First-principles data

Al2NP (R3m), +0.8% equibiaxial strain in (10-10) by HSE06+D3(BJ) → calculated band gap Eg 0.2 eV
In5Ga3Te4Se4 (P3m1) by r2SCANh (remark: doubtful: the cell may not be fully relaxed) → calculated Eg^dir 0.787 eV
C6H4BBrO2 (C2/c) by DD-r2SCANH → calculated band gap Eg 6.5 eV
SrZn3Ga (I4mm) by GAM → V/N 22 A^3/atom
Y2RePt3Si4 (P-4m2), +3% equibiaxial strain in (001) by DFT-HSE06 → DOS near EF (about ±0.2 eV) 0.297 states/eV per atom, E(ε) − E(0) 24.49 meV/atom, half-trace of the in-plane stress tensor (compression negative) 7.632 GPa
Au5NiP (P4/mmm) by DFT-PBEsol → elastic constant C33 163.0 GPa, elastic constant C44 33.82 GPa, Poisson's ratio (Hill) 0.409, polycrystalline P-wave velocity 3.468 km/s
LaIrGa5 (P4/mmm) by PET-OMat-S (machine-learned potential) → bulk modulus B0 80 GPa
HfSiO4 (I41/amd), -1% biaxial strain in the (001) plane by DFT-r2SCAN → calculated Eg^dir 6.544 eV
TiPd3Si5 (Imm2) by MACE-MPA-0 (machine-learned potential) → modulus of rigidity (Hill average) 20.67 GPa, isotropic Young's modulus in the Voigt–Reuss–Hill (VRH) scheme 59.16 GPa, Poisson's ratio (Hill) 0.431, polycrystalline P-wave velocity 5.489 km/s, shear sound speed (polycrystalline) 1.912 km/s, Debye temperature from elastic wave velocities 253.9 K
HfSn4S4Se6 (P3m1), +2% equibiaxial strain in (0001) by GW (G₀W₀@PBE) → calculated Eg^dir 1.613 eV, median optical transition energy 5.187 eV
CsAlS2 (C2/c), ε_[010] = -2.25%, uniaxial by GW (G₀W₀@HSE06) → calculated band gap Eg 5.7 eV
rock-salt ZnS by DFT-r2SCAN → polycrystalline P-wave velocity 5.850 km/s, shear sound speed (polycrystalline) 3.296 km/s, Debye temperature from elastic wave velocities 431.4 K [experimental value: ZnS (F-43m): transverse speed of sound = 2.776 km/s (295 K, Voigt-Reuss-Hill average of measured elastic constants); ZnS (sphalerite, F-43m): longitudinal speed of sound = 5.38 km/s (isotropic polycrystalline average); ZnS (zinc blende, F-43m): Debye temperature = 329 K (from elastic constants)]
Cd3Zn2Te5 (R3m) by DFT-r2SCAN → conduction-band effective mass 0.10 m₀
ZrHfO4 (Pmmm) by SevenNet-0 (machine-learned potential) → V/N 13 A^3/atom
Zr3TaC2N2 (R-3m) by DFT-r2SCAN → DOS near EF (about ±0.2 eV) 0.289 states/eV per atom
Zn5SSe3Te (R3m) by DFT-PBEsol → DOS near EF (about ±0.2 eV) 0.191 states/eV per atom